Computed values

[HSE06] ordered In0.5Ga0.5N (R3m, No. 160), +0.5% uniaxial strain along [0001]: calculated lowest direct bandgap = 1.274 eV; vs expt.: In0.5Ga0.5N (alloy, wurtzite, P63mc): band gap 1.75 eV (film, 295 K, optical absorption)